Simulation summary

At the PBEsol level, Cd5SSe2Te2 (R3m) shows an energy of formation of -0.38 eV per atom.

According to PET-OMAD-S+D3(BJ) (machine-learned potential), wurtzite BeTe (P63mc) has a lowest optical phonon at the zone centre (negative if imaginary) of 65.15 cm⁻¹.

At the PBE level, KCrS2 (R-3m) shows a volume of 20.6 Å³ per atom. Experiment gives it a volume of 19.99 Å³/atom (diffraction).

According to PBE, cubic perovskite PbHfO3 has a mean electron mass of 0.28 electron masses.

At the PBE+D3(BJ) level, NbWSe3Te (P3m1) (+3% (0001) biaxial strain, out-of-plane dimension fixed) shows a mean distance to the nearest neighbour of 2.616 Å, a shortest distance from W to its first shell of neighbours of 2.580 Å and a longest distance from W to its first shell of neighbours of 2.581 Å.

At the PBE level, an atomically thin sheet of MoTe2 (under an in-plane biaxial strain of +1.2%) shows a lowest optical phonon at the zone centre (negative if imaginary) of 113.4 cm⁻¹.

According to PBEsol, InGaN2 (Cm) (uniaxial [001] strain of -1.5%) has a mean electron mass of 0.07 electron masses.

According to PBE+U, EuCoGe (Pnma) has a volume of 19.0 Å³ per atom.

According to PBE, AgCu2Al (R-3m) (at p = 16 GPa) has a volume of 12.7 Å³ per atom.

At the GFN1-xTB (tight binding) level, Si3Ge2Sn (P3m1) (-0.5% isotropic strain within the (0001) plane) shows a volume of 24.2 Å³ per atom.

At the r²SCAN+rVV10 level, In4Te3 (R-3m) shows a volume of 30.0 Å³ per atom. When In4Te3 (Pnnm) is measured, the volume is 31.62 Å³/atom (diffraction).

At the PET-MAD-S 1.6 (machine-learned potential) level, SnGe3Si12 (R3m) shows a shear modulus (Hill average) of 48.59 GPa, a Young's modulus (Hill average) of 121.1 GPa, an elastic constant C11 of 150.1 GPa, an elastic constant C12 of 47.83 GPa, an elastic constant C13 of 38.84 GPa and an elastic constant C33 of 165.4 GPa.

According to PBE, Ca2SnTiO6 (Pmm2) has a shear modulus (Hill average) of 25.22 GPa, a Young's modulus (Hill average) of 69.41 GPa, a Poisson's ratio (Hill average) of 0.376, a longitudinal speed of sound in a polycrystal of 5.403 km/s and a transverse speed of sound in a polycrystal of 2.408 km/s.

According to PET-OMat-S (machine-learned potential), MgZnO2 (Cm) has a volume of 12.3 Å³ per atom.

According to PBEsol, AgNiAu2 (Pmm2) (at p = 16 GPa) has a density of states within about 0.2 eV of the Fermi level of 0.651 states/eV per atom and a mean Fermi velocity of 4.275 10⁵ m/s.

According to PBE, B1 CaS (remark: without LO-TO splitting) has a top optical phonon of 215 cm⁻¹. As measured, it has a highest zone-centre phonon of 229 cm⁻¹ (single crystal, infrared reflection).

According to Stillinger-Weber (force field), ZnHgSSe (R3m) (+1% (0001) biaxial strain, out-of-plane dimension fixed) has an energy relative to the unstrained cell of 2.456 meV/atom and a mean in-plane stress, positive in tension of 1.608 GPa.

At the PET-OMat-S (machine-learned potential) level, HfGe4SiN8 (C2/m) (uniaxial [001] strain of -2.25%) shows an energy relative to the unstrained cell of 6.638 meV/atom and a uniaxial stress, positive in tension of -9.219 GPa.

According to PBEsol, MoSiC2 (P63mc) (+2% biaxial strain in the (0001) plane) (remark: doubtful) has a density of states within about 0.2 eV of the Fermi level of 0.346 states/eV per atom.

According to r²SCAN+D3(BJ)-ATM, Sc3InN4 (R-3m) (remark: doubtful: it includes the strain energy of another functional's geometry) has an energy of formation of -1.67 eV per atom.

According to PBE+D3(BJ), NiVS4 (P-6m2) has a volume of 16.2 Å³ per atom.

According to rev-vdW-DF2, a sheet of Sn2SeS has an ionization potential of 4.41 eV.

At the PBE level, a sheet of Sn2SiGeSe8 (+4.8% biaxial strain in its plane) (remark: doubtful: the gap is so narrow that the bands may be inverted) shows a mean electron mass of 0.43 electron masses.

According to PBEsol, Pt6GaAl (P4/mmm) (at p = 1.5 GPa) has a lattice constant a of 3.873 Å, a lattice constant c of 7.747 Å, a density of 18.11 g/cm³ and a mean distance to the nearest neighbour of 2.727 Å.

At the GW (G0W0 from PBE) level, rock-salt KBr shows a calculated smallest direct gap of 7.167 eV. Experimentally, it has a band gap of 7.5 eV.

According to GFN1-xTB (tight binding), B4NP2As (Amm2) has a hole mass (harmonic mean over directions) of 0.226 m_e.

At the PBEsol+D3 level, zinc-blende CdTe (F-43m) (+0.75% isotropic strain within the (001) plane) (remark: without LO-TO splitting) shows a top optical phonon of 149 cm⁻¹. When unstrained CdTe (F-43m) is measured, the highest zone-centre phonon is 141 cm⁻¹ (Raman scattering).

At the r2SCAN level, TaNb3N4 (C2/m) shows a shortest distance from Nb to its first shell of neighbours of 2.201 Å and a longest distance from Nb to its first shell of neighbours of 2.367 Å.

According to PBE, high tridymite (SiO2) (-3% isotropic strain within the (11-20) plane) has a mean in-plane stress, positive in tension of -6.347 GPa.

According to LDA+U, NaLiFe2F6 (Amm2) (spins ferromagnetic) has a largest spin moment on one atom of 3.449 μB.

According to PBE, CoNi3Si2 (P-3m1) (cell parameters taken from RuNi3Si2) has a calculated band gap of 0.00 eV.

According to SCAN, LaYPt4Si4 (Cmmm) has a density of states within about 0.2 eV of the Fermi level of 0.338 states/eV per atom.